Si<sub>3</sub>CGe<sub>2</sub> (space group P3m1) | PBEsol | cell length a: 3.641 Å | unit-cell parameter c: 9.117 Å | ρ<sub>calc</sub>: 3.832 g/cc | mean distance to the closest neighbouring atom: 2.152 Å | shortest C–neighbor distance in the first coordination shell: 1.904 Å | distance from carbon to the furthest atom in its first coordination sphere: 1.904 Å
sudburyite (PdSb) (space group P6<sub>3</sub>/mmc) | PBEsol | cell length a: 4.084 Å | unit-cell parameter c: 5.576 Å | ρ<sub>calc</sub>: 9.409 g/cc | mean distance to the closest neighbouring atom: 2.739 Å | shortest Pd–neighbor distance in the first coordination shell: 2.739 Å | distance from palladium to the furthest atom in its first coordination sphere: 2.788 Å; vs experiment: a = 4.07, c = 5.582 Å (NiAs type), density 9.41 g/cm³ (sudburyite, calculated from X-ray cell)
GeSb<sub>2</sub>Se<sub>2</sub>Te<sub>2</sub>, 2D sheet | PBEsol | cell length a: 4.054 Å | mean distance to the closest neighbouring atom: 2.839 Å | thickness d from the bottommost to the topmost atom: 10.61 Å | shortest Ge–neighbor distance in the first coordination shell: 2.633 Å | distance from germanium to the furthest atom in its first coordination sphere: 2.633 Å
Sc3InGaN5 (space group Cm), -1.2% biaxial strain in the (001) plane | PBEsol | cell length a: 10.36 Å | b-axis lattice constant: 3.123 Å | unit-cell parameter c: 7.710 Å | ρ<sub>calc</sub>: 5.879 g/cc | mean distance to the closest neighbouring atom: 2.172 Å | shortest Sc–neighbor distance in the first coordination shell: 2.155 Å
Hf4WSi5 (space group R-3m) | r²SCAN | cell length a: 3.730 Å | unit-cell parameter c: 45.59 Å | ρ<sub>calc</sub>: 9.413 g/cc | mean distance to the closest neighbouring atom: 2.621 Å | shortest Hf–neighbor distance in the first coordination shell: 2.667 Å | distance from hafnium to the furthest atom in its first coordination sphere: 2.674 Å
Ti<sub>2</sub>MnPd<sub>20</sub>C<sub>6</sub> (space group Fm-3m) | PBE | cell length a: 11.53 Å
Zr<sub>6</sub>TiGeO<sub>16</sub> (space group C2), -2.4% isotropic strain within the (001) plane | r²SCAN | cell length a: 11.35 Å | b-axis lattice constant: 4.912 Å | unit-cell parameter c: 10.20 Å | ρ<sub>calc</sub>: 5.864 g/cc | mean distance to the closest neighbouring atom: 1.953 Å | shortest O–neighbor distance in the first coordination shell: 1.771 Å
HfO2, sheet | PBE | cell length a: 3.239 Å | mean distance to the closest neighbouring atom: 2.104 Å | thickness d from the bottommost to the topmost atom: 1.929 Å | shortest O–neighbor distance in the first coordination shell: 2.104 Å | distance from oxygen to the furthest atom in its first coordination sphere: 2.104 Å
Ta<sub>3</sub>Al<sub>5</sub> (space group Pmmm), +2.4% isotropic strain within the (010) plane | r²SCAN | cell length a: 3.943 Å | b-axis lattice constant: 3.964 Å | unit-cell parameter c: 8.440 Å | ρ<sub>calc</sub>: 8.531 g/cc | mean distance to the closest neighbouring atom: 2.791 Å | shortest Al–neighbor distance in the first coordination shell: 2.780 Å
full-Heusler TaRu<sub>2</sub>Al | PBE | cell length a: 6.183 Å | ρ<sub>calc</sub>: 11.52 g/cc | mean distance to the closest neighbouring atom: 2.677 Å | shortest Ta–neighbor distance in the first coordination shell: 2.677 Å | distance from tantalum to the furthest atom in its first coordination sphere: 2.677 Å; vs experiment: a = 6.13 Å (powder X-ray diffraction)
Ga<sub>2</sub>PSb (space group R3m), +1% isotropic strain within the (0001) plane | PBE | cell length a: 4.188 Å | unit-cell parameter c: 20.30 Å | ρ<sub>calc</sub>: 4.721 g/cc | mean distance to the closest neighbouring atom: 2.474 Å | shortest P–neighbor distance in the first coordination shell: 2.381 Å | distance from phosphorus to the furthest atom in its first coordination sphere: 2.517 Å
HgZn<sub>2</sub>Se<sub>3</sub> (space group Immm), under 2.5 GPa pressure | PBEsol | cell length a: 3.770 Å | b-axis lattice constant: 5.353 Å | unit-cell parameter c: 11.49 Å | ρ<sub>calc</sub>: 8.138 g/cc | mean distance to the closest neighbouring atom: 2.603 Å | shortest Se–neighbor distance in the first coordination shell: 2.567 Å
Ti2Ta2NbRu5 (space group P4/mmm) | PBEsol | cell length a: 3.055 Å | unit-cell parameter c: 16.07 Å | ρ<sub>calc</sub>: 11.69 g/cc | mean distance to the closest neighbouring atom: 2.660 Å
ScAlB<sub>2</sub>N<sub>4</sub> (space group Pm) | PBEsol | cell length a: 4.428 Å | b-axis lattice constant: 2.870 Å | unit-cell parameter c: 5.354 Å | ρ<sub>calc</sub>: 3.654 g/cc | mean distance to the closest neighbouring atom: 1.652 Å | lattice parameter β (conventional cell): 92.19 °
BiSbSeTe<sub>2</sub> (space group C2/m), -0.8% isotropic strain within the (100) plane | r2SCAN+D3(BJ) | cell length a: 20.73 Å | b-axis lattice constant: 4.214 Å | unit-cell parameter c: 7.311 Å | ρ<sub>calc</sub>: 6.963 g/cc | mean distance to the closest neighbouring atom: 2.990 Å | shortest Sb–neighbor distance in the first coordination shell: 2.949 Å
SnMoS<sub>4</sub> (space group P-6m2), -0.75% isotropic strain within the (0001) plane | PBE+D3(BJ) | cell length a: 3.342 Å | unit-cell parameter c: 11.91 Å | ρ<sub>calc</sub>: 4.942 g/cc | mean distance to the closest neighbouring atom: 2.493 Å | shortest Mo–neighbor distance in the first coordination shell: 2.447 Å | distance from molybdenum to the furthest atom in its first coordination sphere: 2.447 Å
W<sub>2</sub>TeO<sub>9</sub> (space group Cmmm), under 5 GPa pressure | PBE | cell length a: 7.375 Å | b-axis lattice constant: 12.64 Å | unit-cell parameter c: 3.800 Å | ρ<sub>calc</sub>: 5.992 g/cc | mean distance to the closest neighbouring atom: 1.903 Å | shortest O–neighbor distance in the first coordination shell: 1.900 Å
K<sub>2</sub>Sn<sub>2</sub>Se<sub>5</sub> (space group C2/c), -1% isotropic strain within the (010) plane | PBEsol | cell length a: 11.43 Å | b-axis lattice constant: 8.308 Å | unit-cell parameter c: 11.77 Å | ρ<sub>calc</sub>: 4.435 g/cc | mean distance to the closest neighbouring atom: 2.719 Å | shortest K–neighbor distance in the first coordination shell: 3.269 Å
CdMn<sub>2</sub>GeO<sub>5</sub> (space group P4/nmm) | PBE+U | cell length a: 6.850 Å | unit-cell parameter c: 5.056 Å
Cs<sub>2</sub>CdZnO<sub>3</sub> (space group Pc) | PBEsol | cell length a: 6.257 Å | b-axis lattice constant: 6.510 Å | unit-cell parameter c: 6.957 Å | ρ<sub>calc</sub>: 6.334 g/cc | mean distance to the closest neighbouring atom: 2.262 Å | lattice parameter β (conventional cell): 114.5 °
SnGe<sub>2</sub>Se<sub>3</sub> (space group Cm), +1.6% isotropic strain within the (001) plane | PBE | cell length a: 18.34 Å | b-axis lattice constant: 4.131 Å | unit-cell parameter c: 4.174 Å | ρ<sub>calc</sub>: 5.366 g/cc | mean distance to the closest neighbouring atom: 2.688 Å | shortest Se–neighbor distance in the first coordination shell: 2.607 Å
Lu<sub>2</sub>InGaSe<sub>6</sub> (space group P-6m2), under 6 GPa pressure | PBEsol | cell length a: 4.234 Å | unit-cell parameter c: 15.66 Å | ρ<sub>calc</sub>: 6.885 g/cc | mean distance to the closest neighbouring atom: 2.569 Å | shortest In–neighbor distance in the first coordination shell: 2.444 Å | distance from indium to the furthest atom in its first coordination sphere: 2.697 Å
Na<sub>3</sub>LiNiO<sub>3</sub> (space group Cc) | PBE+U | cell length a: 10.78 Å | b-axis lattice constant: 5.401 Å | unit-cell parameter c: 8.163 Å | lattice parameter β (conventional cell): 109.6 °
InAlO<sub>3</sub> (space group R32), -1.5% isotropic strain within the (0001) plane | PBEsol | cell length a: 5.115 Å | unit-cell parameter c: 13.80 Å | ρ<sub>calc</sub>: 6.048 g/cc | mean distance to the closest neighbouring atom: 1.964 Å | shortest O–neighbor distance in the first coordination shell: 1.913 Å | distance from oxygen to the furthest atom in its first coordination sphere: 2.061 Å